Calculated properties

(001)-oriented B1 PbTe surface, 6.4 Å thick layer | HSEsol | calculated smallest direct gap 1.626 eV [measured: bulk PbTe (rocksalt, Fm-3m): smallest direct gap = 0.32 eV (300 K, direct)]
(100)-oriented theta-Al2O3 surface (space group C2/m, monoclinic), 11.5 Å thick layer | HSEsol | calculated smallest direct gap 6.289 eV [measured: bulk Al2O3 (α, R-3c): band gap = 8.8 eV (direct)]
Bi3SbTe6 (space group Cm, monoclinic), two-dimensional structure, 1L nanosheet | PBE0@PBE | calculated smallest direct gap 2.129 eV
(100)-oriented rutile TiO2 surface (space group P4_2/mnm, tetragonal), 11.5 Å thick layer | HSE06 | calculated smallest direct gap 3.585 eV [measured: bulk TiO2 (rutile, P42/mnm): smallest direct gap = 3.2 eV]
(100)-oriented In3P2Sb surface (space group I-4m2, tetragonal), 4.3 Å thick layer | PBEsol | calculated smallest direct gap 1.011 eV
AlBN2, (11-20) film, about 7 Å thick ({110} on the underlying cubic axes), with Sc for the outermost Al | PBEsol | calculated smallest direct gap 1.740 eV
BGaAlP3 (space group Imm2), (010) surface, 3.6 Å film | revPBE+D3(BJ) | calculated smallest direct gap 1.545 eV
(010)-oriented Zn3MgO4 surface (space group Cm, monoclinic), 8.1 Å thick layer | optB88-vdW | calculated smallest direct gap 1.743 eV [measured: Mg0.25Zn0.75O (alloy, wurtzite, P63mc): band gap = 3.8 eV (film, 300 K, optical absorption)]